Simulation summary

* Ce3AcTe2F8 [P3m1, No. 156]: r2SCAN+U shear modulus 40 GPa, Young's modulus 104 GPa
* Au2Sc3F15 [Cmmm, No. 65]: r2SCAN+rVV10 shear modulus 21 GPa, Young's modulus 54 GPa
* cubic perovskite CsCaF3: DFT-r2SCAN shear modulus 31 GPa, Young's modulus 78 GPa [lab value: shear modulus 30.6 GPa (Voigt average of measured elastic constants)]
* Li4Eu2InSb [R-3m, No. 166]: DFT-r2SCAN shear modulus 23.2 GPa, Young's modulus 56 GPa
* Pd2Zn [Pnma]: DFT-r2SCAN shear modulus 51 GPa, Young's modulus 140 GPa
* Ca2ThAl6 [P6/mmm, No. 191]: DFT-r2SCAN shear modulus 45 GPa, Young's modulus 107 GPa
* LaMgAg [P-62m, No. 189]: DFT-r2SCAN shear modulus 13 GPa, Young's modulus 37 GPa
* Gd2Bi [P4/nmm, No. 129]: DFT-r2SCAN shear modulus 28 GPa, Young's modulus 72 GPa
* CaU3O10 [P1, No. 1]: DFT-r2SCAN shear modulus 37 GPa, Young's modulus 91 GPa
* BeTaN2 [P6_3mc, No. 186]: DFT-r2SCAN shear modulus 138 GPa, Young's modulus 352 GPa
* CoHfF6 [P2_1/c, No. 14]: r2SCAN+U shear modulus 22.8 GPa, Young's modulus 42 GPa
* Ti4Be3Si3 [Pmmm, No. 47]: DFT-r2SCAN shear modulus 99 GPa, Young's modulus 241 GPa
* Li3NbO4 [Cmcm, No. 63]: DFT-r2SCAN shear modulus 21.5 GPa, Young's modulus 58 GPa
* LaPd2Be [Cmcm, No. 63]: DFT-r2SCAN shear modulus 24 GPa, Young's modulus 66 GPa
* LaNiAl2 [Cmcm, No. 63]: DFT-r2SCAN shear modulus 45 GPa, Young's modulus 115 GPa
* Zr2InH [I4/mcm, No. 140]: DFT-r2SCAN shear modulus 65 GPa, Young's modulus 165 GPa